At the HISS level, Ru₂NiCu₅ in P3m1, trigonal shows a calculated energy band gap of 0.00 eV. In experiments on bulk V2O3 (phase not stated), the band gap is 0.6 eV (approximate, insulating phase below about 150 K). At the HISS level, the (10-11) surface of corundum-type V2O3 in R-3c (6.0 Å film) shows a calculated energy band gap of 2.19 eV. In experiments on bulk Ta2Ge (phase not stated), the band gap is 0 eV (a metal, no gap). At the r²SCAN+D3(BJ) level, Ta₂Ge (101) in I4/mcm, tetragonal (4.0 Å film) shows a calculated energy band gap of 0.00 eV. At the r²SCAN-L level, ScHf₂Zr₄ in R3̄m, rhombohedral shows a calculated energy band gap of 0.00 eV. In the lab, bulk Ge0.8Si0.2 (diamond, random alloy, Fd-3m) shows a band gap of 0.85 eV (300 K). At the HSE06 level, ordered Ge₀.₈Si₀.₂ (001) in I4₁/amd, tetragonal (14.0 Å film, hydrogen-capped) shows a calculated energy band gap of 1.49 eV. At the HSE06 level, CaIr₂SiGe in P4/nmm, tetragonal shows a calculated energy band gap of 0.00 eV. At the HSE12s level, a (111)-oriented slab of Pd₆Zn₂B (about 9 Å thick (on the ordered crystal's own axes)) shows a calculated energy band gap of 0.00 eV. In the lab, Se (hexagonal selenium, P3121) shows a band gap of 1.8 eV (quoted experimental value). According to HSE03, Se in C2221 has a calculated energy band gap of 1.40 eV. In experiments on bulk TaSi2 (P6222), the band gap is 0 eV (a metal, no gap). According to HSE06, C40 tantalum disilicide (112̄0) in P6₄22, hexagonal (3.2 Å film) has a calculated energy band gap of 0.00 eV. According to HSEsol, Mg₂CdZnS₃Te in Pm, monoclinic has a calculated energy band gap of 2.37 eV. At the PBEsol level, Ru₂PtAg (112̄0) in R3m, rhombohedral (5.4 Å film) shows a calculated energy band gap of 0.00 eV. According to HSE06, the (100) surface of Zr2Co2Sn in P4/mbm (3.5 Å film) has a calculated energy band gap of 0.00 eV. At the HSE06 level, NiAgCu₄Al₂ (112̄0) in R3m, rhombohedral (10.3 Å film) shows a calculated energy band gap of 0.00 eV. At the HSE06 level, Pd₃In (0001) in P6₃/mmc, hexagonal (15.9 Å film) shows a calculated energy band gap of 0.00 eV. At the HSE06 level, Mg₂Ga₂Al₃ (001) in C2/m, monoclinic (13.3 Å film) shows a calculated energy band gap of 0.00 eV. According to PBEsol, YScPt₂Ag₂ in Pm, monoclinic has a calculated energy band gap of 0.00 eV.